Calculated properties

Calculations on NbAs2 [C2/m] with DFT-r2SCAN (remark: doubtful: it includes the strain energy of another functional's geometry) yield a formation energy per atom of -0.6 eV per atom.
Calculations on Cs2SnBr5Cl [I4mm] with PET-OMat-S (machine-learned potential) yield a formation energy per atom of -1.5 eV per atom.
Calculations on willemite-II Si3N4 [I-43d, cubic] with DFT-PBEsol (remark: doubtful: it includes the strain energy of another functional's geometry) yield a formation energy per atom of -1.1 eV per atom. Experiment gives Si3N4 (P63) a formation enthalpy of -828 kJ/mol (powder, 298.15 K, fluorine combustion calorimetry).
Calculations on TiSO [Cmmm, orthorhombic] with SevenNet-l3i5 (machine-learned potential) yield a formation energy per atom of -1.9 eV per atom.
Calculations on Pt3Pa [P63/mmc, hexagonal] with DFT-r2SCAN yield a formation energy per atom of -1.1 eV per atom.
Calculations on ZrMoSeTe3 [Pm] with rev-vdW-DF2 yield a formation energy per atom of -0.6 eV per atom.
Calculations on Ga3CoZn2Hf3 [P-6, hexagonal] with PET-OMat-S (machine-learned potential) yield a formation energy per atom of -0.4 eV per atom.
With DFT-r2SCAN, we obtain for a 2D form of Bi3SbSe3Te3 (remark: doubtful: it includes the strain energy of another functional's geometry) a formation energy per atom of -0.3 eV per atom.